crystal; symmetry; system; method; remark; result; expt.
Ti2TaNbAl12; Pmmm; neutral Al-site vacancy (site 1 of 6), 32-site supercell; r2SCAN; -; DOS near E_F (about ±0.4 eV) 0.412 states/eV per atom; -
TiTaVSi6; P2; -; r2SCAN; -; DOS near E_F (about ±0.4 eV) 0.295 states/eV per atom; -
Ti2TaNbRu4; R-3m; -; PBEsol; -; DOS near E_F (about ±0.4 eV) 1.071 states/eV per atom; -
Be12Ti; I4/mmm; neutral Be-site vacancy (14-fold site), 52-site supercell; LAK; -; DOS near E_F (about ±0.4 eV) 0.206 states/eV per atom; -
Ta3Nb2VAsP5; Cm; -; PBEsol; -; "DOS near E_F (about ±0.4 eV) 0.261 states/eV per atom; mixing energy relative to Ta3Nb3AsP5 and Ta3V3AsP5 in the Cm structure 1.212 meV per atom"; -
BaSrSi4; P-3m1; In substituting for Si (site 1 of 2), 1 in 16; RPBE; -; DOS near E_F (about ±0.4 eV) 0.326 states/eV per atom; -
Ti2CoNiSi8; Cmmm; Mn atom occupying a Ti lattice site, substituted fraction x = 1/4; PBE; -; "DOS near E_F (about ±0.4 eV) 0.377 states/eV per atom; spin polarization near E_F 1.29 %"; -
Li3TlTe3; Pm-3m; -; PW91; doubtful; DOS near E_F (about ±0.4 eV) 0.367 states/eV per atom; -
1T-titanium diselenide; P-3m1; -; r2SCAN+D3(BJ); -; DOS near E_F (about ±0.4 eV) 0.232 states/eV per atom; -
VGaO3; R32; -; PBEsol; -; "DOS near E_F (about ±0.4 eV) 0.415 states/eV per atom; spin polarization near E_F 98.28 %; largest single-site spin moment (m_max) 1.826 μ_B"; -
NbWS2Se2; P-6m2; neutral S interstitial, 24-atom cell; optB88-vdW; doubtful: the cells may differ in a second way, such as a distortion that only some of them made, so their differences needn't come from the stated change; DOS near E_F (about ±0.4 eV) 0.171 states/eV per atom; -
γ-TiCu; P4/nmm; neutral Ti vacancy, 32-atom cell; PBE; -; DOS near E_F (about ±0.4 eV) 0.732 states/eV per atom; -
ordered Ba0.5Sr0.5Sb3; P4/mmm; -; LDA (VWN); doubtful; DOS near E_F (about ±0.4 eV) 0.598 states/eV per atom; -
SnGe6Si; P3m1; neutral Si vacancy, 32-atom cell; GFN1-xTB (tight binding); -; DOS near E_F (about ±0.4 eV) 0.314 states/eV per atom; -
ordered PtGe0.5Si0.5; Pm; Sb atom occupying a Ge lattice site (site 3 of 4), 12.5% Sb doping; r2SCAN; -; DOS near E_F (about ±0.4 eV) 0.272 states/eV per atom; -
CoAuSi4; C2/m; neutral Si-on-Au antisite, under -0.8% of biaxial strain in the (10-10) plane (on the ordered crystal's own axes), 24-atom cell; PBE; -; DOS near E_F (about ±0.4 eV) 0.330 states/eV per atom; -
W2B (ditungsten boride); I4/mcm; neutral W-site vacancy, (001)-oriented, in-plane biaxial strain of -2%, supercell size 24 atoms; LAK; -; DOS near E_F (about ±0.4 eV) 0.417 states/eV per atom; -
GeFe2O4; Fd-3m; -; SCAN; -; "DOS near E_F (about ±0.4 eV) 0.336 states/eV per atom; spin polarization near E_F -97.29 %; largest single-site spin moment (m_max) 3.637 μ_B"; ordered moment = 4.05 μB (for Fe, the largest amplitude of a modulated moment, at 1.8 K, by neutron diffraction, on a powder)
Sn2SiGe3; P3m1; Sb substituting for Sn (next to 4 Ge), 1 in 8; PBE; -; DOS near E_F (about ±0.4 eV) 0.157 states/eV per atom; -
Na2Re2AsP; P4mm; neutral Na-site vacancy (next to 1 As, 4 Na, 4 P and 4 Re), (001)-oriented, in-plane biaxial strain of +3%, supercell size 24 atoms; optB88-vdW; -; DOS near E_F (about ±0.4 eV) 0.633 states/eV per atom; -
LiB4Ge; Pmmm; Pb atom occupying a Li lattice site, substituted fraction x = 1/4; PBE; -; DOS near E_F (about ±0.4 eV) 0.259 states/eV per atom; -
ZrTiSi4; F222; In substituting for Si (next to 9 Si, 2 Ti and 3 Zr), 1 in 24; PBEsol; -; DOS near E_F (about ±0.4 eV) 0.384 states/eV per atom; -
ordered Zr0.25Ti0.75Si2; Amm2; -; LAK; -; DOS near E_F (about ±0.4 eV) 0.257 states/eV per atom; -
ScNbSi; Fmmm; -; r2SCAN; -; DOS near E_F (about ±0.4 eV) 0.538 states/eV per atom; -
WSiC2; P6_3mc; neutral antisite Si on the C sublattice (next to 3 Si and 1 W), 32-site supercell; AM05; -; DOS near E_F (about ±0.4 eV) 0.438 states/eV per atom; -
WRe3O12; Pmm2; -; rev-vdW-DF2; doubtful; DOS near E_F (about ±0.4 eV) 0.338 states/eV per atom; -
Hf3ZrTi2C3N3; P31m; -; rev-vdW-DF2; -; DOS near E_F (about ±0.4 eV) 0.344 states/eV per atom; -
Pt3SSe5; P3m1; neutral O interstitial, 36-atom cell; LDA; -; DOS near E_F (about ±0.4 eV) 0.224 states/eV per atom; -
ZrHfCl6; P-31m; -; rev-vdW-DF2; -; DOS near E_F (about ±0.4 eV) 0.303 states/eV per atom; -
WTiS2Te2; P-6m2; neutral antisite Ti on the Te sublattice, 24-site supercell; vdW-DF2; -; "DOS near E_F (about ±0.4 eV) 0.537 states/eV per atom; spin polarization near E_F -0.30 %; largest single-site spin moment (m_max) 0.642 μ_B"; -
Si2CGe; P3m1; neutral Ge-site vacancy (site 1 of 3), 36-site supercell; PBE; -; DOS near E_F (about ±0.4 eV) 0.180 states/eV per atom; -
Pt6Si2Ge; P-6; -; PBE; -; DOS near E_F (about ±0.4 eV) 0.212 states/eV per atom; -